Simulation summary

BaPbTi2O6 (I4mm) | HSEsol | theoretical band gap 3.6 eV
PtRu2GaAl2 (Cmmm), (100) facet, d_slab = 8.5 Å | r2SCAN+rVV10+SOC (remark: doubtful: it includes the strain energy of another functional's geometry) | surface energy 2.5 J/m2
D019 MoCo3 (P63/mmc), (0001) surface, 4.1 Å film | r²SCAN (remark: doubtful) | work function 5.0 eV
Ti5V3Si8 (Cmmm), neutral Ti vacancy (site 1 of 3), calculated in a cell of 32 atoms | LDA | density of states within about 0.4 eV of the Fermi level 0.714 states/eV per atom
Si2CGe (P3m1), (11-20) facet, d_slab = 5.1 Å | LDA (remark: doubtful: it includes the strain energy of another functional's geometry) | surface energy 0.8 J/m2
chalcopyrite MgSnP2, (110) facet, d_slab = 8.4 Å | PBE | surface energy 0.7 J/m2
γ-tritin tetranitride | PBEsol | lattice constant a 9.044 Å [observed: a = 9.014 Å (powder X-ray diffraction)]
In2GaAsSb2 (Imm2), (010) facet, d_slab = 6.7 Å | HSE06 | ionization potential 5.0 eV
AlN (Fm-3m) | PBE+D3 | volume 8 Å³/atom [observed: AlN (P63mc): volume = 10.43 Å³/atom (diffraction)]
CaZn2As2 (P-3m1), (10-11) facet, d_slab = 12.9 Å | PBE | surface energy 0.7 J/m2
CdFe2Sb2P6O24 (R-3) | PBE+U | theoretical band gap 2.5 eV
Al2PAs (Pmn21) | PW91 | theoretical smallest direct gap 1.691 eV
Ta4N5 (I4/m), neutral Ta vacancy, 36-atom host supercell, Ta-rich regime | LDA (remark: doubtful: it includes the strain energy of another functional's geometry) | formation energy 3.3 eV
Mo4Se3Te5 (Pm), P-on-Te substitution (site 2 of 5), 10% P substitution | r2SCAN+rVV10 | density of states within about 0.4 eV of the Fermi level 0.313 states/eV per atom
Pb5S2Se3 (C2/m), (110) facet, d_slab = 16.4 Å | PBE | ionization potential 4.7 eV
MnFe3 (Cmmm), Co-on-Mn substitution, 25% Co substitution | LDA (remark: doubtful) | density of states within about 0.4 eV of the Fermi level 1.093 states/eV per atom | spin polarisation near the Fermi level 26.77 % | net spin moment of the cell 31.11 μB | largest spin moment on one atom 2.292 μB